Computed values

According to PBEsol, Be$_{2}$SbN$_{3}$ (space group Cmc2$_{1}$) has a volume per atom of 9.6 Å3/atom.
At the HSE06 level, Ga$_{5}$In$_{3}$P$_{2}$As$_{6}$ (space group C2) shows a theoretical largest E$_{g}$ near the Fermi energy of 0.891 eV and a theoretical electronic gap between occupied and empty levels of 0.891 eV.
According to r²SCAN, Ti substituting for Ta in TaB (space group Cmcm) (1 in 14) has an a-axis lattice constant of 3.272 Å, a b-axis lattice constant of 8.677 Å, a c-axis lattice parameter of 3.149 Å, an average distance from the dopant site to its 7 nearest neighbors of 2.407 Å and a per-atom volume change ΔV/V$_{0}$ of -0.486 %.
According to HSEsol, Zn$_{5}$Ir$_{6}$Ge(010) (space group Cmmm) (19.1 Å film) has an electron work function of 4.99 eV.
According to LDA, neutral V$_{\mathrm{Cd}}$ (site 2 of 2) in ZnCdS$_{2}$ (space group Pmm2) (24-atom cell) (remark: doubtful: the moment doesn't fit the electron count, so bands are partly filled on this k-mesh) has a theoretical largest E$_{g}$ near the Fermi energy of 1.398 eV and a theoretical electronic gap between occupied and empty levels of 0.000 eV.
At the r2SCAN+rVV10 level, the (010) face of scrutinyite (PbO$_{2}$) (8.9 Å film) shows an ionization energy of 7.66 eV.
According to N12-SX, a two-dimensional structure of AA-stacked graphite (C) (1 layer) (remark: doubtful) has an electron work function of 4.21 eV. In experiments on C (graphene monolayer, P63/mmc), the work function is 4.4 eV (monolayer, UPS).
At the r²SCAN level, Na$_{\mathrm{Mg}}$ in hexagonal MgB$_{2}$ (1 in 8) shows a DOS within ~0.4 eV of E$_{F}$ of 0.217 states/eV per atom.
At the PBEsol level, N$_{\mathrm{C}}$ (5-fold site) in NaCsC$_{2}$ (space group Pbcm) (1 in 16) (remark: doubtful: the cell isn't fully relaxed) shows a ΔE$_{sub}$ of -0.92 eV.
According to SCAN+rVV10, BiHgRbBr$_{6}$ (space group P312) has a theoretical largest E$_{g}$ near the Fermi energy of 2.793 eV and a theoretical electronic gap between occupied and empty levels of 2.793 eV.
According to r²SCAN, NiNb$_{2}$ (space group C2/m) has an a-axis lattice constant of 4.190 Å, a b-axis lattice constant of 3.557 Å, a c-axis lattice parameter of 6.539 Å, a density ρ of 8.797 g/cm³, an average nearest-neighbor distance of 2.610 Å and an average nearest-neighbor distance around Ni (CN = 12) of 2.731 Å.
At the rMS-RPBEl level, Al$_{4}$Ti$_{2}$Y(100) (space group I4/mmm) (10.3 Å film) shows a DOS within ~0.2 eV of E$_{F}$ of 1.015 states/eV per atom.
At the LDA (VWN) level, MoW$_{2}$(001) (space group Cmcm) (8.9 Å film) (remark: doubtful) shows a DOS within ~0.2 eV of E$_{F}$ of 0.863 states/eV per atom.
At the HISS level, AlGa$_{2}$InP$_{4}$(11$\bar{2}$0) (space group P3m1) (9.8 Å film) (remark: doubtful: it includes the strain energy of another functional's geometry) shows a surface formation energy of 0.78 J m-2.
According to r²SCAN, Co$_{\mathrm{Mn}}$ in GaMnGe (space group P4/nmm) (1 in 8) has a ΔE$_{sub}$ of 0.26 eV.
At the PBEsol level, NiLa$_{3}$Si$_{3}$(010) (space group Imm2) (8.7 Å film) shows an electron work function of 3.19 eV.
At the r²SCAN level, neutral V$_{\mathrm{N}}$ in Zr$_{3}$MgN (space group Pm$\bar{3}$m) (35-atom cell, from the pure elements) shows a defect formation enthalpy ΔH$_{f}$ of 4.63 eV.
At the HSE06 level, Cd$_{2}$BaK$_{2}$Te$_{4}$(010) (space group C2/m) (4.6 Å film) shows an E$_{vac}$ − E$_{CBM}$ of 2.38 eV.
According to r2SCAN+D3(BJ)-ATM, neutral V$_{\mathrm{Cd}}$ (next to 2 S, 1 Se and 1 Te) in Cd$_{6}$S$_{2}$Se$_{3}$Te (space group P31m) (36-atom cell) (remark: doubtful: the moment doesn't fit the electron count, so bands are partly filled on this k-mesh) has a total magnetization of the cell of 1.25 Bohr magnetons and a maximum atom-resolved spin moment of 0.438 Bohr magnetons.
At the MACE-MPA-0 (machine-learned potential) level, NiZnMg$_{2}$O$_{4}$ (space group Cmmm) (remark: not the ground state) shows a shear modulus (VRH average) of 95.74 GPa, an isotropic Young's modulus in the Voigt–Reuss–Hill (VRH) scheme of 241.0 GPa, a frequency of the highest optical mode at Γ in the computed cell of 525.1 1/cm, an alloy formation enthalpy from the Cmmm parent compounds Mg$_{3}$NiO$_{4}$ and Zn$_{3}$NiO$_{4}$ of -14.72 meV/atom, a VRH Poisson's ratio of 0.259 and a longitudinal acoustic velocity (polycrystalline average) of 7.650 km s⁻¹.
According to SCAN+rVV10, Cu$_{4}$Ag$_{5}$(010) (space group Fmm2) (17.6 Å film) has a DOS within ~0.2 eV of E$_{F}$ of 0.252 states/eV per atom.
According to PBEsol, Ga$_{3}$Co$_{4}$Ge(110) (space group P4/mmm) (8.0 Å film) has a magnetization M of 0.04 Bohr magnetons per atom.
According to LDA, a two-dimensional structure of β-CuI (space group P$\bar{3}$m1) (3 layers) has a hole conductivity effective mass (directional harmonic mean) of 0.536 m0.
At the HSE06+D3(BJ) level, Se$_{\mathrm{S}}$ (site 1 of 2) in Ga$_{3}$In$_{3}$S$_{2}$Te$_{4}$ (space group Cm) (1 in 6) shows a theoretical largest E$_{g}$ near the Fermi energy of 1.387 eV and a theoretical electronic gap between occupied and empty levels of 1.387 eV.
At the HSE12s level, TiFePt2 (space group I4/mmm) shows a magnetization M of 0.88 Bohr magnetons per atom.
According to rev-vdW-DF2, a (110) slab of IrSr$_{2}$ (about 8 Å thick) has an electron work function of 3.06 eV.
According to PBEsol+SOC, Fe$_{3}$B(010) (space group Pnma) (6.5 Å film) has an electron work function of 3.99 eV.
At the r²SCAN level, GaHf$_{2}$C (space group P6$_{3}$/mmc) shows an enthalpy of formation of -0.87 eV/atom.
According to PBEsol, Pb$_{2}$AgClBr$_{4}$ (space group C2/m) has an electron band mass of 0.37 m0.
At the PBEsol level, Sc substituting for La in LaSb5O12 (space group R-3m) (1 in 4) (remark: doubtful: the result may have an error that comes from the set-up or the analysis) shows an average distance from the dopant site to its 12 nearest neighbors of 2.694 Å.
According to r²SCAN, Al$_{\mathrm{Si}}$ in Zn$_{2}$Rh$_{4}$HfSi (space group P4/mmm) (1 in 4) has a DOS within ~0.4 eV of E$_{F}$ of 0.219 states/eV per atom.
At the r²SCAN level, W$_{\mathrm{Cr}}$ in L12 Pd$_{3}$Cr (space group Pm$\bar{3}$m) (1 in 8) shows a DOS within ~0.4 eV of E$_{F}$ of 0.978 states/eV per atom, a spin polarization near E$_{F}$ of 7.28 %, a total magnetization of the cell of 2.757 Bohr magnetons and a maximum atom-resolved spin moment of 3.568 Bohr magnetons.